Computed values

Calculations on Pb2ZrTiO6 (R3m) with PBEsol+U yield an atomic volume of 13.3 A^3/atom. With PBEsol0, we obtain for GaAl2As3 (P3m1) a calculated energy gap of 2.56 eV. With GGA-PBEsol, we obtain for MoNi3 (Pmmn) a volumetric mass density of 9.886 g/cm^3, a mean nearest-neighbor separation of 2.476 angstrom, an a-axis length of 4.179 angstrom, a b lattice parameter of 4.965 angstrom, a c lattice constant of 4.405 angstrom and an average nearest-neighbor distance at the 12-coordinate Mo site of 2.532 angstrom. Measurements on MoNi3 (Pmmn) find a = 5.06 Å (oP8, on the paper's own axes). Calculations on AgZr2 (I4/mmm) with GGA-PBE yield an atomic volume of 21.5 A^3/atom. Experimentally, AgZr2 (I4/mmm) has a volume of 21.08 Å³/atom (diffraction). With r²SCAN+rVV10, we obtain for AlB2N3 (R32) (at 2 GPa) a calculated lowest direct bandgap of 2.538 eV. With GGA-PBE, we obtain for Au4SSe (Amm2) (remark: doubtful: the gap is so narrow that the bands may be crossed or inverted) a calculated lowest direct bandgap of 0.099 eV. With r2SCAN meta-GGA, we obtain for Ta2O5 (Pmmn) a directionally averaged hole effective mass (harmonic mean) of 2.150 mₑ. With SevenNet-l3i5 (machine-learned potential), we obtain for GeSi3O8 (Pmmm) (+1.5% shear strain between [001] and [100]) (remark: without LO-TO splitting) a highest optical phonon frequency at Γ of 901 cm^-1. Calculations on MnVN2Br2 (P-6m2) with rev-vdW-DF2 yield an a-axis length of 3.315 angstrom, a c lattice constant of 10.85 angstrom, a volumetric mass density of 4.723 g/cm^3, a mean nearest-neighbor separation of 2.129 angstrom, a d_min(Br–first shell) of 2.605 angstrom and a maximum distance from Br to its first-shell neighbors of 2.605 angstrom. With GGA-PBE, we obtain for Pt3Fe (Pm-3m) (constrained to the Pt3Sn lattice) an elastic constant C12 of 89.27 GPa, an elastic constant C44 of 58.17 GPa, a largest local magnetic moment (spin contribution) of 3.370 μB, a Drude ħω_p (rms average over x, y and z) of 5.266 eV, a product of resistivity and electron mean free path, averaged over directions of 9.392 10⁻¹⁶ Ω m² and a VRH Poisson's ratio of 0.310. Measurements on unstrained Pt3Fe (Cu3Au type, Pm-3m) find an ordered moment of 3.3 μB (for Fe, 0 K, saturation moment). With GGA-PBE, we obtain for cesium silver bismuth chloride (Fm-3m) (constrained to the Cs2AgInCl6 lattice) (remark: without LO-TO splitting) a highest optical phonon frequency at Γ of 289 cm^-1. Experiment gives unstrained Cs2AgBiCl6 (Fm-3m) a highest zone-centre phonon of 282 cm⁻¹ (powder, Raman). Calculations on carbon (R-3m) (+2% (0001) biaxial strain, out-of-plane dimension fixed) with DFT-LDA yield a ΔE vs. the undeformed cell of 26.43 meV per atom and a mean in-plane stress (negative in compression) of 23.00 GPa. Calculations on Ca2TiPbO6 (Amm2) with GGA-PBE yield a directionally averaged hole effective mass (harmonic mean) of 1.056 mₑ. Calculations on magnesium silicon nitride (P3m1) (constrained to the MgGeN2 lattice) with PBE+D3(BJ) yield a calculated energy gap of 1.04 eV. Measurements on unstrained MgSiN2 (wurtzite-type superstructure, orthorhombic, Pna21) find a band gap of 5.6 eV (powder, X-ray absorption and emission spectroscopy). Calculations on CsCl-type iron monoaluminide ((001)-plane biaxial strain: +0.8%) with GGA-PBEsol yield a magnetization M of 0.36 μB per atom. With PBE+D3(BJ), we obtain for WSSe (Cm) ((100)-plane biaxial strain: +0.8%) a calculated lowest direct bandgap of 1.381 eV. When WSSe (alloy, P63/mmc) is measured, the optical gap is 1.77 eV (1 layer, micro-photoluminescence peak). Calculations on InGaAl2S6 (R3) with GGA-PBEsol yield a directionally averaged hole effective mass (harmonic mean) of 0.632 mₑ. With DFT-LDA, we obtain for ScInAlN3 (C2/m) (-3.6% (100) biaxial strain, out-of-plane dimension fixed) a calculated energy gap of 2.11 eV. With GGA-PBE, we obtain for SbB2P3 (P3m1) a volumetric mass density of 4.104 g/cm^3, a mean nearest-neighbor separation of 2.061 angstrom, an a-axis length of 3.186 angstrom, a c lattice constant of 10.88 angstrom and an average nearest-neighbor distance at the 4-coordinate Sb site of 3.045 angstrom. With PET-OMat-S (machine-learned potential), we obtain for Hf3SiO8 (Immm) an atomic volume of 11.5 A^3/atom. Calculations on BaTeF6 (Fdd2) with GGA-PBEsol (remark: doubtful) yield a directionally averaged hole effective mass (harmonic mean) of 4.734 mₑ. With PBEsol+D3(BJ), we obtain for MgZn2Te3 (P3m1) a directionally averaged hole effective mass (harmonic mean) of 0.236 mₑ. Calculations on Mg5S3Te2 (R3m) with PET-OMat-S (machine-learned potential) yield an atomic volume of 27.3 A^3/atom. Calculations on ZrMo5N6 (C2/m) ((010)-plane biaxial strain: +1%) with GGA-PBEsol yield an a-axis length of 15.02 angstrom, a b lattice parameter of 2.858 angstrom, a c lattice constant of 5.748 angstrom, a volumetric mass density of 8.820 g/cm^3, a mean nearest-neighbor separation of 2.159 angstrom and a d_min(Zr–first shell) of 2.242 angstrom.